Simulation summary

ZrTaSi (space group Pnma) / WC / DOS within ~0.4 eV of E_F: 0.550 states/eV per atom
LaFe2Ge2 (space group I4/mmm) / LDA (VWN) / DOS within ~0.2 eV of E_F: 0.780 states/eV per atom
HfZr2GeO8 (space group Pmm2) / PBEsol / calculated bandgap: 1.15 eV
CoPtSi2 (space group Pm), at 12 GPa / AM05 / DOS within ~0.4 eV of E_F: 0.242 states/eV per atom
palladium monogermanide (space group P63mc), on the lattice of PbGe / PBEsol (remark: without LO-TO splitting) / highest Γ-point phonon frequency: 92 cm-1
cubic CsPbBr3 (space group Pm-3m) / LAK / directionally averaged hole effective mass (harmonic mean): 0.220 m_e; vs observed: CsPbBr3 (Pnma): hole mass 0.26 m_e (angle-resolved photoelectron spectroscopy)
PbZnS2 (space group R-3m), at 2 GPa / PW91 / V/N: 20.7 Å^3/atom
Cr2HfZrN4 (space group Cmmm), -3% biaxial strain in the (001) plane / SevenNet-l3i5 (machine-learned potential) / V/N: 10.5 Å^3/atom